formula	symmetry	system	method	remark	result	expt.
cubic FeSe	Fm3̄m	-	RPBE	not the ground state	mean density of states in a window of roughly ±0.2 eV centred on EF 1.836 states/eV per atom; spin polarisation near the Fermi level -74.85 %; maximum site-projected spin moment 3.038 μB	-
trigonal Co₃NiPbSi	P3m1	-	DFT (LDA)	-	mean density of states in a window of roughly ±0.2 eV centred on EF 1.274 states/eV per atom; spin polarisation near the Fermi level -24.69 %; maximum site-projected spin moment 0.365 μB	-
rhombohedral C₂MoN₃Nb₄	R3̄m	at p = 5 GPa	DFT (LDA)	doubtful: the k-mesh, or the interpolation on it, may be too coarse	mean density of states in a window of roughly ±0.2 eV centred on EF 0.492 states/eV per atom	-
orthorhombic Hf₂NbSi₄Ti	Pmmm	(100) plane strained biaxially by +1.6%, remaining dimensions unchanged	DFT (PBEsol)	-	mean density of states in a window of roughly ±0.2 eV centred on EF 0.542 states/eV per atom; strain energy per atom 7.420 meV per atom; mean in-plane normal stress in the tension-positive convention 4.711 GPa	-
cubic NiTa₂	Fm3̄m	uniaxially strained by -1.6% along [001]	DFT (PBEsol)	-	mean density of states in a window of roughly ±0.2 eV centred on EF 1.205 states/eV per atom; strain energy per atom 1.997 meV per atom; stress along the uniaxial loading direction (positive for tension) -2.559 GPa	-
orthorhombic BaGe	Cmcm	same cell size and shape as BaPb	DFT (PBE)	-	mean density of states in a window of roughly ±0.2 eV centred on EF 0.331 states/eV per atom; average Fermi velocity 4.350 10⁵ m/s	-
rock-salt CrN	Fm3̄m	-	DFT (r2SCAN)	not the ground state	mean density of states in a window of roughly ±0.2 eV centred on EF 0.301 states/eV per atom; average Fermi velocity 2.628 10⁵ m/s; spin polarisation near the Fermi level 72.44 %; maximum site-projected spin moment 2.487 μB	ordered moment 2.4 μB (for Cr, in the orthorhombic phase below the Néel point, by neutron diffraction)
hexagonal BiClPbZn	P6̄m2	-	DFT (LDA)	-	mean density of states in a window of roughly ±0.2 eV centred on EF 0.272 states/eV per atom	-
Na2ScBiSb	P4/nmm	+0.8% biaxial strain in the (001) plane	DFT (PBEsol)	-	mean density of states in a window of roughly ±0.2 eV centred on EF 0.845 states/eV per atom; mean in-plane normal stress in the tension-positive convention 0.736 GPa	-
NiSbTe4	P2/m	+0.8% biaxial strain in the (010) plane	DFT (LDA)	-	mean density of states in a window of roughly ±0.2 eV centred on EF 0.590 states/eV per atom; strain energy per atom 1.033 meV per atom; mean in-plane normal stress in the tension-positive convention 0.772 GPa	-
Sn5Ge2Si3	R3m	+3% uniaxial strain along [0001], other dimensions held	DFT (PBE)	-	mean density of states in a window of roughly ±0.2 eV centred on EF 0.113 states/eV per atom; strain energy per atom 7.309 meV per atom; stress along the uniaxial loading direction (positive for tension) 2.657 GPa	-
orthorhombic BaO₆Ru₂Sr	Imm2	uniaxially strained by +1.5% along [010]	AM05	-	mean density of states in a window of roughly ±0.2 eV centred on EF 0.761 states/eV per atom; spin polarisation near the Fermi level 0.25 %; maximum site-projected spin moment 0.752 μB	-
monoclinic Cu₃Ni₂	C2/m	+1.5% biaxial strain parallel to (100)	LDA (VWN)	doubtful	mean density of states in a window of roughly ±0.2 eV centred on EF 0.734 states/eV per atom	-
LiGaSSe	P3m1	-2% biaxial strain in the (0001) plane	PBE+D3(BJ)	-	mean density of states in a window of roughly ±0.2 eV centred on EF 0.211 states/eV per atom; strain energy per atom 4.506 meV per atom; mean in-plane normal stress in the tension-positive convention -1.599 GPa	-
tetragonal Al₂O₆SnSr	P4/mmm	-	DFT (PBE)	-	mean density of states in a window of roughly ±0.2 eV centred on EF 0.222 states/eV per atom	-
rhombohedral C₂N₃Zr₅	R3̄m	-	DFT (PBEsol)	-	mean density of states in a window of roughly ±0.2 eV centred on EF 0.238 states/eV per atom	-
hexagonal Co₂Si	P6₃/mmc	-	rSCAN	-	mean density of states in a window of roughly ±0.2 eV centred on EF 0.753 states/eV per atom	-
Cr3S4	-	sheet	WC	-	mean density of states in a window of roughly ±0.2 eV centred on EF 0.576 states/eV per atom; spin polarisation near the Fermi level 53.26 %; maximum site-projected spin moment 2.964 μB	-
cubic CsK	Pm3̄m	-3% biaxial strain parallel to (001)	DFT (PBEsol)	-	mean density of states in a window of roughly ±0.2 eV centred on EF 0.960 states/eV per atom; average Fermi velocity 4.355 10⁵ m/s; strain energy per atom -0.528 meV per atom; mean in-plane normal stress in the tension-positive convention 0.010 GPa	-
rhombohedral Cl₃V	R3̄	at p = 4 GPa	DFT (LDA)	-	mean density of states in a window of roughly ±0.2 eV centred on EF 0.807 states/eV per atom; spin polarisation near the Fermi level 100 %; maximum site-projected spin moment 1.633 μB	-
orthorhombic MoPdSi₃W	Amm2	-	DFT (PBEsol)	-	mean density of states in a window of roughly ±0.2 eV centred on EF 0.742 states/eV per atom	-
tetragonal C₃GePb₄	P4̄m2	-	DFT (r2SCAN)	doubtful	mean density of states in a window of roughly ±0.2 eV centred on EF 0.171 states/eV per atom	-
cubic IrPtSi	F4̄3m	same cell size and shape as PtNiSi	DFT (PBE)	-	mean density of states in a window of roughly ±0.2 eV centred on EF 0.277 states/eV per atom; average Fermi velocity 10.86 10⁵ m/s	-
rhombohedral Pb₂Pt₃STe	R3m	uniaxially strained by -1.5% along [0001]	DFT (PBE)	doubtful	mean density of states in a window of roughly ±0.2 eV centred on EF 0.263 states/eV per atom	-